DFT results

Formula & Symmetry & Case & experimental value & Theory & Remark & Result \\
\hline
Co₆CaSb₄ & P6̄m2 & neutral V_Co (10-fold site), 33-atom cell & - & r2SCAN meta-GGA & - & average displacement of first-nearest-neighbor atoms away from the defect site -0.015 Å; largest displacement of a host atom 0.148 Å \\
GaAl2N3 & C2/m & neutral N vacancy (site 1 of 4), 48-atom cell, from the pure elements & - & DFT (PBEsol) & doubtful & E_f 4.70 eV \\
L10 PtCo & - & Mn_Pt, 25% Mn & - & r²SCAN+SOC & - & near-Fermi-level density of states (DOS, window half-width ≈ 0.4 eV) 0.598 states/eV per atom; total magnetic moment per cell 13.21 μ_B; maximum atom-resolved spin moment 3.880 μ_B; largest magnitude of the atomic orbital moment μ_L 0.076 μ_B \\
Ti3SnC & P4/mbm & - & - & PET-MAD-S 1.6 (machine-learned potential) & doubtful & G_Hill 55.53 GPa; modulus of elasticity (Hill average) 147.3 GPa; elastic tensor component C11 233.3 GPa; elastic tensor component C12 95.24 GPa; elastic tensor component C13 95.91 GPa; elastic tensor component C33 232.2 GPa \\
(110)-oriented ordered GeS₀.₅Te₀.₅ surface & P2₁/m & 16.4 Å film & - & HSE06 hybrid DFT & - & ionisation energy 5.06 eV \\
ZnCs₂SbH & P2₁/m & - & - & DFT (PBEsol) & - & elastic-constant Debye temperature T_D 130.3 K \\
Ba2Au3 & R-3m & neutral Ba vacancy, 35-atom cell, Au-rich & - & r2SCAN meta-GGA & - & E_f 1.14 eV \\
ordered Hf₀.₅Ti₀.₅S₂ & C2/m & freestanding sheet, 1 layer & - & HSE06+D3 & - & computed E_gap 1.26 eV \\
Hg₄MgSe₂S₂Te & C2 & - & - & SevenNet-0+D3(BJ) (machine-learned potential) & - & average volume per atom 28.2 A^3/atom \\
(110)-oriented Al surface & I4/mmm & 22.0 Å film & Al (fcc, Fm-3m): work function 4.28 eV ((110) face) & DFT (PBEsol) & - & work function 4.34 eV \\
(110)-oriented CuIr₂Sc₃ surface & P4/mmm & 8.9 Å film & - & DFT-LDA & doubtful: it includes the strain energy of another functional's geometry & surface energy 1.97 J/m2 \\
(100)-oriented Lu₂MgGe₂ surface & P4/mbm & 14.1 Å film & - & HSE06 hybrid DFT & - & work function 3.20 eV \\
tetragonal PbTiO3 & P4mm & - & volume 12.62 Å³/atom (298 K, diffraction) & mBEEF & doubtful: it relaxed to a cell whose proportions differ from the given one's by over 8% & average volume per atom 14.0 A^3/atom \\
Ti6BP2 & P-62m & (10-10) surface, 5.6 Å film & - & PET-OMat-S (machine-learned potential) & - & surface energy 2.01 J/m2 \\
LaPd4Ga & Cmmm & Sn substituting for Ga, 12.5% Sn & - & r2SCAN meta-GGA & - & near-Fermi-level density of states (DOS, window half-width ≈ 0.4 eV) 0.361 states/eV per atom \\
W₂LuKO₈ & C2/c & neutral V_O (site 2 of 4), 24-atom cell & - & DFT (PBEsol) & - & total magnetic moment per cell 2 μ_B; maximum atom-resolved spin moment 0.562 μ_B \\